Formula  Space group  System  observed  Functional  Remark  Volume [Å³/atom]
Hf3ZrN4  C2/m  -2% uniaxial strain along [001]  -  PBEsol  -  11
Mg$_2$CdZnTe$_4$  Cm, No. 8  -  -  PBEsol+D3(BJ)  -  32
TaSiCSn  Pmm2, No. 25  at 20 GPa  -  PET-OMat-S (machine-learned potential)  -  15
anti-CdI2-type Ta$_2$C  -  -  volume = 13.77 Å³/atom (293 K, diffraction)  PBE  -  14
Ru  -  at 2 GPa  Ru (P63/mmc) at ambient pressure: volume = 13.57 Å³/atom (diffraction)  GFN1-xTB (tight binding)  -  14
HfS$_2$  Fm$\bar{3}$m, No. 225  -  -  PW91  -  20
ordered Ti$_{0.8}$Zr$_{0.2}$N  R$\bar{3}$m, No. 166  at 6 GPa  -  PET-OMat-S (machine-learned potential)  -  10
wurtzite InP  P6$_3$mc, No. 186  -0.8% [1$\bar{1}$00] uniaxial strain  unstrained InP (F-43m): volume = 25.41 Å³/atom (diffraction)  PBE  -  27
IrCo  P6$_3$/mmc, No. 194  (0001)-plane biaxial strain: +1.2%  -  PET-OMat-S (machine-learned potential)  not the ground state  13
CdHgSSe  R3m  +2.4% uniaxial strain along [0001]  -  LDA  -  26
ordered WS$_{1.75}$Te$_{0.25}$  Cm, No. 8  +0.8% [100] uniaxial strain  -  PET-MAD-S 1.6+D3(BJ) (machine-learned potential)  -  19
ordered Cd$_{0.75}$Zn$_{0.25}$Te  Pm, No. 6  -  -  PET-MAD-S 1.6 (machine-learned potential)  -  33
B1 CdO  -  -0.8% [110] uniaxial strain  unstrained CdO (Fm-3m): volume = 12.94 Å³/atom (diffraction)  PET-OMat-S (machine-learned potential)  -  14
rock-salt HfC  Fm-3m  at 10 GPa  -  PBEsol  -  12
Si$_2$CGe  R3m, No. 160  +0.75% [11$\bar{2}$0] uniaxial strain  -  GFN1-xTB (tight binding)  -  17
PbGeO2  Pnma  -  -  rev-vdW-DF2  -  17
LaBiAl$_2$O$_6$  P$\bar{3}$m1, No. 164  -  -  PBEsol  -  13
CuAlCr$_4$S$_8$  F$\bar{4}$3m, No. 216  at 12 GPa  -  SevenNet-0 (machine-learned potential)  -  16
ThCr2Si2-type SrPd$_2$Sb$_2$  -  (001)-plane biaxial strain: -0.75%  -  PBEsol  -  23
Mg$_4$TiSiO$_8$  F$\bar{4}$3m, No. 216  -  -  r2SCAN  -  10
LaSb$_2$  Cmce, No. 64  (001)-plane biaxial strain: -1.2%  -  PET-OMat-S (machine-learned potential)  -  31
Ga$_2$AlAs$_2$Sb  Cm, No. 8  -  -  PET-MAD-S 1.6 (machine-learned potential)  -  25
HfTa$_5$Ti$_4$Si$_6$  Amm2, No. 38  -  -  PBE  -  16
Mg$_2$SnGeO$_4$  Cm, No. 8  -  -  rev-vdW-DF2  -  13
CoAl3  P-6m2  -  -  PBEsol  -  14
TaNbCo4  P-6m2  -2.4% biaxial strain in the (0001) plane  -  SevenNet-0 (machine-learned potential)  -  13
β-NiZn  Pm-3m  -  volume = 12.30 Å³/atom (diffraction)  WC  -  12
Al$_2$InGa$_3$Sb$_6$  P31m, No. 157  (0001)-plane biaxial strain: +1.2%  -  PBEsol  -  30
FePtNi6  Cmcm  +0.75% biaxial strain in the (010) plane  -  PBEsol  -  11
ordered GaP$_{0.5}$As$_{0.5}$  P3m1, No. 156  -  -  r2SCAN  -  21
NbWTe4  P-6m2, #187  -  -  rev-vdW-DF2  -  26
PbSnHf$_2$O$_6$  P4/mmm, No. 123  at 6 GPa  -  PET-OMAD-S (machine-learned potential)  -  13